DFT results

- Al2In2PAs2Sb (space group Cmmm): PET-OMat-S (machine-learned potential) energy of formation 0.0 eV/atom
- Ga5P4Sb (space group Imm2): DFT (PBEsol) (remark: doubtful: it includes the strain energy of another functional's geometry) energy of formation -0.3 eV/atom
- Ru2PtNi (space group Pmmm): optB88-vdW energy of formation 0.1 eV/atom
- Zr2Sn2S5Se3, 2D sheet: PBE+SOC (remark: doubtful: it includes the strain energy of another functional's geometry) energy of formation -0.9 eV/atom
- SnSiO4 (space group I41md): MS2 (remark: doubtful: it includes the strain energy of another functional's geometry) energy of formation -2.1 eV/atom
- Pb4SOSeTe (space group P2/m): DFT (PBEsol) energy of formation -0.5 eV/atom
- BaCa2PbO (space group P4/mmm): DFT (PBEsol) energy of formation -1.5 eV/atom
- full-Heusler Ni2MnSn: DFT (PBE) (remark: doubtful: it includes the strain energy of another functional's geometry) energy of formation -0.1 eV/atom; vs measured: formation enthalpy -119 kJ/mol (give or take 0.03, by high-temperature direct reaction calorimetry)
- InGaPAs (space group P3m1): PET-OMAD-S+D3(BJ) (machine-learned potential) energy of formation -0.2 eV/atom
- ReSTe (space group F-43m): DFT (PBE) (remark: doubtful: it includes the strain energy of another functional's geometry) energy of formation -0.4 eV/atom
- SiC (space group P3m1): DFT (PBEsol) (remark: doubtful: it includes the strain energy of another functional's geometry) energy of formation 0.0 eV/atom; vs measured: SiC (phase not stated): formation enthalpy -15 kcal/mol (298 K)
- YScF6 (space group Fm-3m): PET-MAD-S 1.6 (machine-learned potential) energy of formation -4.3 eV/atom
- Ge2SSe (space group P21/m), 2D sheet, 1-layer slab: DFT-LDA (remark: doubtful: it includes the strain energy of another functional's geometry) energy of formation -0.2 eV/atom
- MoWGe2Si2 (space group I41md): PET-OMat-S (machine-learned potential) energy of formation -0.2 eV/atom
- strontiofluorite (SrF2): PET-MAD-S 1.6+D3(BJ) (machine-learned potential) energy of formation -4.3 eV/atom; vs measured: formation enthalpy -289 kcal/mol (298 K)
- ZnCd5W2N8 (space group P1): DFT-LDA (remark: doubtful: it includes the strain energy of another functional's geometry) energy of formation -0.4 eV/atom
- CaPtGa (space group Pnma): PET-OMAD-S (machine-learned potential) energy of formation -0.9 eV/atom
- AuAlSe2 (space group Pmn21): SevenNet-0+D3(BJ) (machine-learned potential) energy of formation -0.5 eV/atom
- HfZrSiGeO8 (space group P2): DFT (PBE) energy of formation -2.6 eV/atom
- Ti3VCN (space group Imm2): DFT (PBE) energy of formation -0.9 eV/atom
- Sb3GaSe2Te4 (space group Cm): DFT (PBEsol) (remark: doubtful: it includes the strain energy of another functional's geometry) energy of formation -0.2 eV/atom
- GeSiCSn (space group R3m): DFT (PBE) energy of formation 0.4 eV/atom
- HfTi2N3 (space group I4/mmm): WC (remark: doubtful: it includes the strain energy of another functional's geometry) energy of formation -2.1 eV/atom
- GeC (space group P-6m2), 2D sheet, 1-layer slab: rev-vdW-DF2 energy of formation 0.9 eV/atom